PET-OMAD-S (machine-learned potential) predicts that BaSiF6 in R-3m has an atomic volume of 13.0 Å3/atom. Experimentally, it has a volume of 13.08 Å³/atom (diffraction).
GFN1-xTB (tight binding) predicts that Ti3HfCN3 in P4mm has an atomic volume of 9.7 Å3/atom.
MACE-MPA-0 (machine-learned potential) predicts that δ-TiH2 (6 GPa) has an atomic volume of 6.9 Å3/atom. As measured, TiH2 (Fm-3m) at ambient pressure has a volume of 7.25 Å³/atom (diffraction).
r2SCAN gives AlB2-type VB2 in P6/mmm (at 10 GPa) an atomic volume of 7.5 Å3/atom. As measured, VB2 (P6/mmm) at ambient pressure has a volume of 7.93 Å³/atom (295 K, diffraction).